Calculated properties

formula & symmetry & functional & formation energy [eV/atom] & experimental value \\
\hline
SrGe2F6 & C2/m & r2SCAN+rVV10 & -2.9 & - \\
monoclinic Co$_{3}$C$_{2}$O$_{10}$Se$_{2}$ & C2/m & r2SCAN+U & -1.2 & - \\
Li3GaF6 & Pna21 & DFT (r2SCAN) & -3.1 & - \\
trigonal Sr$_{2}$BaTe$_{3}$ & P-3m1 & r2SCAN+rVV10 & -2.1 & - \\
Ba2(NO3)(OH)3 & P-62m & DFT (r2SCAN) & -1.7 & - \\
rhombohedral SmKTe$_{2}$ & R-3m & r2SCAN+rVV10 & -1.7 & - \\
rhombohedral AuNa$_{3}$S$_{2}$ & R-3c & DFT (r2SCAN) & -1.1 & - \\
CrTeS & F-43m & DFT (r2SCAN) & -0.6 & - \\
orthorhombic Ba$_{4}$P$_{2}$O & Cmce & r2SCAN+rVV10 & -1.7 & - \\
trigonal Cd$_{2}$BaP$_{2}$ & P-3m1 & r2SCAN+rVV10 & -0.8 & - \\
monoclinic SnCdAsP & Cc & r2SCAN+rVV10 & -0.2 & - \\
monoclinic Bi$_{3}$O$_{5}$ & C2/m & DFT (r2SCAN) & -1.2 & - \\
cubic Cr$_{2}$MnO$_{4}$ & Fd-3m & r2SCAN+U & -2.3 & - \\
rhombohedral MgS & R3m & DFT (r2SCAN) & -1.7 & MgS (Fm-3m): formation enthalpy -345 kJ/mol, or -1.79 eV/atom (298 K, thermochemical tables) \\
tetragonal NbGaSr$_{2}$O$_{6}$ & I4/m & DFT (r2SCAN) & -3.0 & - \\
Sr2NH & R-3m & DFT (r2SCAN) & -0.8 & - \\